## NiCdZn2 (space group P4/mmm)
PBE results
remark: without LO-TO splitting
highest phonon wavenumber at q = 0 (without LO–TO splitting): 200 cm⁻¹

## Cd2AsCl (space group R3m), +1.6% biaxial strain in the (0001) plane
PBEsol results
remark: without LO-TO splitting
highest phonon wavenumber at q = 0 (without LO–TO splitting): 200 cm⁻¹

## B2 NiMn (space group Pm-3m), (001) plane strained biaxially by +2%, remaining dimensions unchanged
PBE results
remark: without LO-TO splitting
highest phonon wavenumber at q = 0 (without LO–TO splitting): 227 cm⁻¹

## graphite (carbon) (space group P63/mmc), ε_biax = +0.5% in the (0001) plane
GFN1-xTB (tight binding) results
remark: without LO-TO splitting
highest phonon wavenumber at q = 0 (without LO–TO splitting): 1474 cm⁻¹
measured: unstrained C (graphite, P63/mmc): highest zone-centre phonon 1588 cm⁻¹ (E1u infrared-active mode, infrared spectroscopy)

## HfZr3AlN3 (space group P-6m2)
PET-OMAD-S (machine-learned potential) results
remark: without LO-TO splitting
highest phonon wavenumber at q = 0 (without LO–TO splitting): 563 cm⁻¹

## strontium carbide-I, uniaxial [110] strain of +3%
PET-OMAD-S (machine-learned potential) results
remark: without LO-TO splitting
highest phonon wavenumber at q = 0 (without LO–TO splitting): 1857 cm⁻¹
measured: unstrained SrC2 (I4/mmm): highest zone-centre phonon 1847 cm⁻¹ (powder, Raman)

## Ba2IrO4 (space group I4/mmm)
MACE-MPA-0 (machine-learned potential) results
remark: without LO-TO splitting
highest phonon wavenumber at q = 0 (without LO–TO splitting): 487 cm⁻¹

## BC2N (space group Pmm2), uniaxial [010] strain of +3%
PBE results
remark: without LO-TO splitting
highest phonon wavenumber at q = 0 (without LO–TO splitting): 1219 cm⁻¹